Computed values

| formula | symmetry | case | method | remark | result | experiment |
|---|---|---|---|---|---|---|
| monoclinic SnSi7C8 | Cm, No. 8 | - | GFN1-xTB (tight binding) | doubtful | electron effective mass 0.42 m_e | - |
| FeSe | P4/nmm | - | r2SCAN+rVV10 | doubtful: it includes the strain energy of another functional's geometry | formation energy -0.04 eV/atom | formation enthalpy = -75.3 kJ/mol (298 K) |
| orthorhombic Ba2CdGeO5 | Pmm2, No. 25 | at a pressure of 3 GPa | DFT (PBE) | - | theoretical band gap 0.00 eV | - |
| InSbTe3 | R3m | -1% uniaxial strain along [11-20] | PBE+D3(BJ) | - | energy relative to the unstrained cell 0.462 meV/atom; uniaxial stress, positive in tension -0.466 GPa | - |
| cuprite (red copper oxide) | - | uniaxial strain ε = -1.5% along [001] | DFT (PBE) | - | volume 13.4 Å³/atom | unstrained Cu2O (Pn-3m): volume = 12.96 Å³/atom (diffraction) |
| monoclinic Pt3PdSi4 | Pm, No. 6 | biaxial ε∥ = -1.6%, (001) plane | DFT (PBE) | - | lattice constant a 5.557 Å; lattice constant b 3.535 Å; lattice constant c 6.127 Å; density 11.09 g/cm³; mean distance to the nearest neighbour 2.435 Å; shortest distance from Pd to its first shell of neighbours 2.437 Å | - |
| tetragonal Zn2SSe | P-4m2, No. 115 | biaxial ε∥ = -1.5%, (110) plane | DFT (PBE) | without LO-TO splitting | highest zone-center phonon 275 cm-1 | - |
| ThCr2Si2-type LaPd2As2 | - | biaxial ε∥ = +4.5%, (001) plane | DFT (PBEsol) | - | density of states within about 0.2 eV of the Fermi level 0.335 states/eV per atom; energy relative to the unstrained cell 26.82 meV/atom; mean in-plane stress, positive in tension 4.790 GPa | - |
| monoclinic LuSbBi | C2, No. 5 | - | SevenNet-0 (machine-learned potential) | without LO-TO splitting | highest zone-center phonon 105 cm-1 | - |
| monoclinic HfMoS4 | Cm, No. 8 | - | PET-MAD-S 1.6 (machine-learned potential) | doubtful: it includes the strain energy of another functional's geometry | formation energy -1.22 eV/atom | - |
| CsInSn2O6 | P4/mmm | - | r2SCAN meta-GGA | doubtful: it includes the strain energy of another functional's geometry | formation energy -1.54 eV/atom | - |
| orthorhombic elemental gallium | Cmce, No. 64 | uniaxial strain ε = +2.4% along [010] | DFT (PBEsol) | - | theoretical band gap 0.00 eV | unstrained Ga (Cmce): band gap = 0 eV (a metal, no gap) |
| β-ThNi2P2 | - | biaxial ε∥ = +0.75%, (100) plane | SevenNet-l3i5 (machine-learned potential) | - | volume 15.3 Å³/atom | - |
| monoclinic Sn3GeSi2N8 | Pm, No. 6 | - | PET-MAD-S 1.6 (machine-learned potential) | without LO-TO splitting | highest zone-center phonon 907 cm-1 | - |
| hexagonal MoPBr | P-6m2, No. 187 | at a pressure of 3 GPa | PBE+D3(BJ) | - | density of states within about 0.2 eV of the Fermi level 0.821 states/eV per atom | - |
| InBAsSb | R3m | - | r2SCAN meta-GGA | doubtful: the gap is so narrow that the bands may be inverted | electron effective mass 0.06 m_e | - |